DFT results

Cs₂SnCl₂At₂ (I4/mmm), (1 0 0) face, 5.6 Å slab
functional: TM
ionization potential: 5.01 eV

SrMg2Zn2In2 (R-3m), (11-20) surface, 11.5 Å film
functional: DFT (PBEsol)
surface energy: 0.80 J/m2

chalcopyrite silver aluminium sulfide (I4̄2d), silver-site lead (Pb_Ag), 1 out of 8
functional: hybrid DFT (HSE06)
calculated widest gap near the Fermi level: 2.421 eV
calculated gap between filled and empty levels: 0.000 eV
experiment: undoped AgAlS2 (chalcopyrite, I-42d): band gap 3.13 eV

V5Mo4Rh (P4/mmm), (110) surface, 4.3 Å film
functional: DFT (r2SCAN)
density of states within about 0.2 eV of the Fermi level: 1.233 states/eV per atom

MgCN₂ (magnesium cyanamide) (I4̄2d), (1 1 0) face, 6.3 Å slab
functional: hybrid DFT (HSE06)
electron affinity: 1.76 eV

InAs (indium arsenide) (P4₂/mnm)
functional: hybrid DFT (HSE06)
lattice constant a: 7.457 Å
lattice constant c: 4.324 Å
density: 5.241 g/cm³
mean distance to the nearest neighbour: 2.628 Å
mean distance from In to its 4 nearest neighbours: 2.650 Å
experiment: InAs (F-43m): density 5.672 g/cm³ (single crystal, 293 K)

Ba₂CN₂BrI (Cm), neutral bromine vacancy (V_Br), 28-atom simulation cell
functional: BEEF-vdW
calculated widest gap near the Fermi level: 3.055 eV
calculated gap between filled and empty levels: 0.288 eV

double perovskite MgLa₂GeO₆, lanthanum-site barium (Ba_La), 1 out of 6
functional: hybrid DFT (HSE06)
substitution energy: 4.97 eV

L12 TiPd₃, titanium-site sodium (Na_Ti), 1 out of 8
functional: hybrid DFT (HSE06)
substitution energy: 1.36 eV

c-Zr3N4 (I-43d)
functional: DFT (PBEsol)
volume: 10.7 Å³/atom
experiment: volume 10.94 Å³/atom (diffraction)

ordered ReS₁.₅Se₀.₅ (P1̄), 2D sheet, layer number N = 1
functional: DFT-LDA
calculated band gap: 1.27 eV

SrZn, (001)-oriented film, about 12 Å thick, with mercury in place of the outermost zinc
functional: hybrid DFT (HSE06)
calculated band gap: 0.00 eV

TaMnNiRh₅ (Pmmm)
functional: DFT (r2SCAN)
magnetic moment: 0.50 μB/atom

W2Mn4GeSi (P4/mmm)
functional: r2SCAN+rVV10
volume: 12.2 Å³/atom

TaWS₃Se (Pm), 2D sheet, layer number N = 1
functional: vdW-DF2
density of states within about 0.2 eV of the Fermi level: 0.431 states/eV per atom

Ba₂Zn₄AlSn₃ (P4̄m2)
functional: optB88-vdW
density of states within about 0.4 eV of the Fermi level: 0.299 states/eV per atom

CaCo₂Sb₂ (I4/mmm), (1 0 0) face, 8.5 Å slab
functional: DFT (PBEsol)
magnetic moment: 0.37 μB/atom

beta-Mn-type Mo₃Al₂C, molybdenum-site iron (Fe_Mo), 1 out of 12
functional: PBEsol+SOC
density of states within about 0.4 eV of the Fermi level: 0.661 states/eV per atom
net spin moment of the cell: 2.329 μB
largest spin moment on one atom: 1.940 μB
largest orbital moment on one atom, in size: 0.062 μB

Co₂AgSn₄ (R3̄m)
functional: DFT-LDA
remark: doubtful: it includes the strain energy of another functional's geometry
formation energy: -0.01 eV/atom

Nb₂Au (Fmmm)
functional: HSE12
bulk modulus: 187 GPa

Sn (tin) (Cmcm)
functional: GFN1-xTB (tight binding)
bulk modulus: 49 GPa
experiment: Sn (tetragonal, I41/amd): bulk modulus 55.4 GPa (298 K)

Ag₂HPS₄ (P1), phosphorus-site silicon (Si_P), 1 out of 4
functional: AM05
remark: doubtful: it includes the strain energy of another functional's geometry
substitution energy: -0.54 eV

Sc₃Au₂Ga₄ (C2/m), (0 0 1) face, 21.9 Å slab
functional: DFT (r2SCAN)
density of states within about 0.2 eV of the Fermi level: 0.425 states/eV per atom

YCo₂P₂ (P4/nmm), (1 0 0) face, 3.9 Å slab
functional: DFT (PBEsol)
work function: 4.04 eV

Sc₄CoRh₅Sn₄ (Pm)
functional: DFT (PBEsol)
density of states within about 0.4 eV of the Fermi level: 0.483 states/eV per atom
energy of mixing from Sc2Rh3Sn2 and Sc2Co3Sn2 in the R3m structure: 4.878 meV/atom

MnNi₅, (101̄0)-oriented film, approximately 7 Å in thickness, {11-20}-oriented in the parent hexagonal frame, platinum in place of the outermost nickel
functional: HISS
remark: doubtful
work function: 4.86 eV

W2CoPt (I4/mmm), (100) surface, 5.6 Å film
functional: EV93
remark: doubtful
density of states within about 0.2 eV of the Fermi level: 1.111 states/eV per atom

CaPd3Au2 (R-3m), (0001) surface, 7.0 Å film
functional: PET-OMat-S (machine-learned potential)
surface energy: 0.94 J/m2

CeCoGe₃, (100)-oriented film, about 11 Å thick, with yttrium in place of the outermost cerium
functional: SOGGA
calculated band gap: 0.00 eV

LiMgCl₂Br (P2₁/m), (0 0 1) face, 9.0 Å slab
functional: hybrid DFT (HSE06)
mean distance to the nearest neighbour: 2.459 Å
distance between the film's outermost nuclei: 8.970 Å

Lu2AlGaC2 (Pm)
functional: hybrid DFT (HSE06)
density of states within about 0.4 eV of the Fermi level: 0.086 states/eV per atom
energy of mixing from LuAlC and LuGaC in the Cmcm structure: -4.726 meV/atom

La2PtN2 (Fmmm)
functional: hybrid DFT (HSE06)
remark: doubtful
calculated band gap: 0.20 eV